| compound | symmetry | system | measured | functional | remark | result |
|---|---|---|---|---|---|---|
| GaB7N8 | Imm2, orthorhombic | at p = 1.5 GPa | - | r²SCAN+D4 | - | average volume per atom 9.4 Å3/atom |
| β-BiI | - | +3.6% biaxial strain in (100), no Poisson relaxation | BiI (C2/m): band gap 0.14 eV (ARPES on cleaved) | LDA | - | calculated VBM–CBM gap 0.20 eV |
| CaPbSb4O12 | P-31m, trigonal | uniaxial strain ∥ [1-100]: -2% | - | PET-MAD-S 1.6 (machine-learned potential) | - | strain energy E_s 3.172 meV/atom; uniaxial stress σ (positive in tension) -3.533 GPa |
| MoS2 | - | free-standing 2D crystal | - | PBEsol | - | mean nearest-neighbor separation 2.391 Å; distance between the outermost atomic planes 3.119 Å; lattice parameter a 3.140 Å; ⟨d⟩ from the Mo site to its 6 NNs 2.391 Å |
| Zn2SnGeN4 | Pc | -0.75% uniaxial strain along [001] | - | PET-MAD-S 1.6 (machine-learned potential) | - | strain energy E_s 0.535 meV/atom; uniaxial stress σ (positive in tension) -1.762 GPa |
| hexagonal-diamond Ge | P63/mmc | +2% uniaxial strain along [11-20] | unstrained Ge (Fd-3m): volume 22.64 Å³/atom (298 K, diffraction) | GFN1-xTB (tight binding) | - | average volume per atom 24.5 Å3/atom |
| VHfO4 | I4_1md, tetragonal | - | - | MACE-MPA-0 (machine-learned potential) | - | c44 86.99 GPa; Hill-averaged Poisson ratio 0.305; polycrystalline P-wave velocity 6.722 km s⁻¹; shear sound speed (polycrystalline) 3.558 km s⁻¹; Θ_D (elastic) 522.9 K |
| Ge4ScBi3Te10 | Pm, monoclinic | +1.5% isotropic strain within the (001) plane | - | r²SCANh | doubtful: the step to a band edge, which was taken from another method's bands, may not hold here | calculated lowest direct bandgap 1.106 eV |
| HgCo4Mn2Ge | R-3m, rhombohedral | - | - | SevenNet-l3i5 (machine-learned potential) | without LO-TO splitting | highest optical phonon frequency at Γ 285 cm-1 |
| TiHf3O8 | Amm2, orthorhombic | - | - | SCAN | doubtful | m_h* (harmonic average over directions) 1.609 m_0 |
| NbTaS5 | I4mm, tetragonal | - | - | PBEsol | doubtful: it includes the strain energy of another functional's geometry | formation energy per atom -0.50 eV atom⁻¹ |
| ZrHfN | Cmmm, orthorhombic | - | - | SevenNet-l3i5 (machine-learned potential) | - | formation energy per atom -1.27 eV atom⁻¹ |
| Ba2Mn2Sb3Bi | I4mm, tetragonal | - | - | PET-OMat-S (machine-learned potential) | - | lowest q = 0 optical phonon frequency ν_opt (minus sign if imaginary) -110.6 cm-1 |
| NiAgPI | R3m, rhombohedral | - | - | r²SCAN | doubtful: it includes the strain energy of another functional's geometry | formation energy per atom 0.08 eV atom⁻¹ |
| TiMoN2 | P-3m1 | +1.5% biaxial strain in the (0001) plane | - | PET-OMat-S (machine-learned potential) | - | strain energy E_s 6.244 meV/atom; average in-plane stress (tensile positive) 6.456 GPa |
| InGaSb2 | P3m1 | on the lattice of InAlSb2 | - | PBE | - | G_Hill 22.50 GPa; Hill Young's modulus E_H 56.87 GPa; c11 71.60 GPa; c12 27.12 GPa; c13 19.07 GPa; c33 87.51 GPa |
| FeCo | Cm, monoclinic | uniaxial strain ∥ [100]: +2.4% | - | PBEsol | - | maximum first-shell bond length around iron 2.446 Å; average transverse strain -0.831 % |
| Cr6C5 | C2/m | - | - | PBEsol | - | formation energy per atom -0.07 eV atom⁻¹ |
| Ga2NCl | P3m1 | - | - | r²SCAN | doubtful: it includes the strain energy of another functional's geometry | formation energy per atom -0.37 eV atom⁻¹ |
| TiTaS2Se2 | - | free-standing 2D crystal | - | PBEsol | - | average DOS within approximately ±0.2 eV of the Fermi level 0.773 states/eV per atom |
| GaSc4B2N7 | Cm, monoclinic | lattice fixed to that of Sc4InB2N7 | - | PBE | doubtful | CBM effective mass 1.91 m_0 |
| SnGeTe2 | P4/nmm | - | - | rev-vdW-DF2 | - | calculated VBM–CBM gap 0.00 eV |
| maricite-type MnNaPO4 | - | -0.5% isotropic strain within the (100) plane | - | r²SCAN | not the ground state | maximum first-shell bond length around phosphorus 1.556 Å; relative change in the (100) interplanar spacing 0.534 % |
| SnHfSi2O8 | Imm2 | +1.6% biaxial strain in the (001) plane, other dimensions held | - | r²SCAN | - | calculated VBM–CBM gap 3.50 eV |